DFT results

- YCd$_4$PO$_4$ [P4/mmm]: LDA K$_0$ 110 GPa
- indium nitride (InN): PBE K$_0$ 121 GPa; vs experiment: bulk modulus 125.5 GPa (wurtzite, X-ray diffraction)
- Y3ScNi4Sb4 [P-43m]: MACE-MPA-0 (machine-learned potential) K$_0$ 99 GPa
- FePtNi2 [Pmma]: PET-OMat-S (machine-learned potential) K$_0$ 172 GPa
- Pt4SiGe3 [Pm]: MACE-MPA-0 (machine-learned potential) K$_0$ 155 GPa
- Hf$_2$TiNbO$_8$ [P2]: CHGNet 0.3.0 (machine-learned potential) K$_0$ 144 GPa
- lanthanum lutetium oxide (LaLuO$_3$) [P3m1]: PBEsol K$_0$ 137 GPa
- MgCd$_3$S$_2$Se$_2$ [P3m1]: PBEsol K$_0$ 55 GPa
- B3 aluminum phosphide: PBE K$_0$ 81 GPa; vs experiment: bulk modulus 95 GPa
- barium iron tantalate (Ba$_2$FeTaO$_6$) [P4/mmm]: PET-OMat-S (machine-learned potential) K$_0$ 142 GPa
- simple cubic tin: optB88-vdW K$_0$ 38 GPa; vs experiment: Sn (I41/amd): bulk modulus 53 GPa
- CoAg$_3$ [P-6m2]: MACE-MPA-0 (machine-learned potential) K$_0$ 100 GPa
- Mg$_2$Cd$_2$S$_3$Se [Cmmm]: PBEsol+D3(BJ) K$_0$ 86 GPa
- cubic zirconium nitride: LDA K$_0$ 284 GPa; vs experiment: bulk modulus 216 GPa (single crystal, from measured single-crystal elastic constants)
- MgBe$_2$P$_2$ [P-3m1]: CHGNet 0.3.0 (machine-learned potential) K$_0$ 16 GPa
- ZrSnSe$_4$ [P-3m1]: PBE+D3(BJ) K$_0$ 35 GPa
- anatase HfO2 [I41/amd]: SevenNet-0 (machine-learned potential) K$_0$ 174 GPa; vs experiment: HfO2 (PbCl2 type, Pnma): bulk modulus 340 GPa
- SrPbHf$_2$O$_6$ [Amm2]: SevenNet-0 (machine-learned potential) K$_0$ 131 GPa
- Cu2ScGaO4 [P-3m1]: PBEsol (remark: doubtful) K$_0$ 154 GPa
- Ru$_2$PtPdSi$_4$ [Pm]: MACE-MPA-0 (machine-learned potential) K$_0$ 177 GPa
- LuInN$_2$ [P4/mmm]: PBE K$_0$ 166 GPa
- Ta$_2$CrN$_3$ [Immm]: SevenNet-l3i5 (machine-learned potential) K$_0$ 328 GPa
- B2 ZrRu: MACE-MPA-0 (machine-learned potential) K$_0$ 191 GPa
- YAgSi [P-62m]: PBEsol K$_0$ 101 GPa